Computed values

Task: estimate the r2SCAN result for GaFe<sub>3</sub>Mn<sub>6</sub> in I4<sub>1</sub>md.
Answer: volume per atom 13.4 A^3/atom

Task: estimate the r²SCAN+rVV10 result for diselenium dibromide (Se<sub>2</sub>Br<sub>2</sub>) in Aea2.
Answer: volume per atom 29.9 A^3/atom
In the lab, it shows a volume of 31.48 Å³/atom (diffraction).